Simulation summary

galena (PbS) (space group Fm-3m) was studied in r2SCAN, where its bulk modulus equals 61 GPa. Experimentally, PbS (Fm-3m) has a bulk modulus of 59.3 GPa (galena).

quartz-type germanium oxide was studied in r2SCAN (remark: without LO-TO splitting), where its top optical phonon equals 944 cm⁻¹. When it is measured, the highest zone-centre phonon is 960 cm⁻¹ (Raman).

Within PBE+D3(BJ), AlB$_{3}$P$_{4}$ (space group Imm2, No. 44) (at p = 2 GPa) is found to have a volume of 16 Å³ per atom.

Within PBE, AlPt (space group R$\bar{3}$m, No. 166) is found to have a volume of 15 Å³ per atom.

Within MACE-MPA-0 (machine-learned potential), Al2GeSiO7 (space group Cm) (remark: without LO-TO splitting) is found to have a top optical phonon of 1081 cm⁻¹.

Within HSE06@PBE, CdZnTe$_{2}$ (space group P3m1, No. 156) (+1.5% biaxial strain parallel to (0001), zero out-of-plane strain) is found to have a calculated band gap of 1.3 eV.

Within MACE-MPA-0 (machine-learned potential), Pb$_{2}$CrSe$_{2}$Te (space group P3m1, No. 156) (remark: doubtful: it relaxed to a cell whose proportions differ from the given one's by over 8%) is found to have a bulk modulus of 51 GPa.

Within PBEsol, CrTi$_{3}$ZrN$_{5}$ (space group I4mm, No. 107) ((001)-plane biaxial strain: -1.6%) is found to have a strain normal to the (001) plane of 0.734 %.

Within LDA, W2CoNiSi2 (space group R-3m) is found to have a net moment of 0.2 μB per atom.

VReS4 (space group P-6m2) (at 6 GPa) was studied in vdW-DF-C09, where its volume equals 15 Å³ per atom.

Within PBE, La$_{3}$Mn$_{2}$Co$_{7}$Ga$_{6}$ (space group Cmmm, No. 65) is found to have a net moment of 0.4 μB per atom.

Within SCAN, TaMo$_{3}$As$_{4}$ (space group Cmc2$_{1}$, No. 36) is found to have a density of states within about 0.4 eV of the Fermi level of 0.537 states/eV per atom.

GaAl$_{2}$P$_{3}$ (space group P3m1, No. 156) (keeping the GaAl$_{2}$As$_{3}$ lattice) was studied in r2SCAN+D3(BJ)-ATM, where its calculated smallest direct gap equals 1.971 eV.

manganese diboride (space group P6/mmm, No. 191) (+1.6% biaxial strain parallel to (0001), zero out-of-plane strain) was studied in LDA, where its density of states within about 0.4 eV of the Fermi level equals 0.331 states/eV per atom and its largest spin moment on one atom equals 2.050 μB. In the lab, unstrained MnB2 (P6/mmm) shows an ordered moment of 2.6 μB (powder, for Mn, neutron diffraction).

MnZrO$_{3}$ (space group R3c, No. 161) was studied in PBE+U, where its lattice constant a equals 5.453 Å and its lattice constant c equals 14.60 Å.

Within PBE+D3(BJ), a nanosheet of LiO$_{4}$Cl is found to have an ionization potential of 7.9 eV.

Within MACE-MPA-0 (machine-learned potential), Ge$_{2}$SbAlTe$_{5}$ (space group P3m1, No. 156) (remark: doubtful: it includes the strain energy of another functional's geometry) is found to have an energy of formation of -0.2 eV per atom.

Within PBE, Sr2ZrTiO6 (space group P4mm) (remark: doubtful: it includes the strain energy of another functional's geometry) is found to have an energy relative to the Amm2 structure of 7.30 meV/atom.

Within PBE, Zr$_{3}$Si$_{5}$C$_{8}$ (space group P$\bar{4}$, No. 81) ((100)-plane biaxial strain: +1.5%) is found to have a hole mass (harmonic mean over directions) of 0.735 m_e.

Within PBE, TiFe$_{15}$Al$_{4}$ (space group P4/mmm, No. 123) is found to have a net moment of 1.6 μB per atom.

Within PBEsol, rutile stannic oxide (at p = 4 GPa) is found to have a density of 6.954 g/cm³, a mean distance to the nearest neighbour of 2.050 Å and a mean distance from the Sn site to its 4 nearest neighbours of 2.057 Å. When SnO2 (tetragonal, P42/mnm) at ambient pressure is measured, the density is 7 g/cm³.

Within PBE, arsenopyrite (iron sulfarsenide) ((100)-plane biaxial strain: -2%) is found to have a calculated smallest direct gap of 0.934 eV. In experiments on unstrained FeAsS (P21/c), the band gap is 0.78 eV.

SnSi$_{3}$ (space group R$\bar{3}$m, No. 166) (keeping the GeSi$_{3}$ lattice) was studied in LDA, where its lowest optical phonon at the zone centre (negative if imaginary) equals -98.62 cm⁻¹.

B20 ruthenium monosilicide was studied in PBE, where its volume equals 13 Å³ per atom.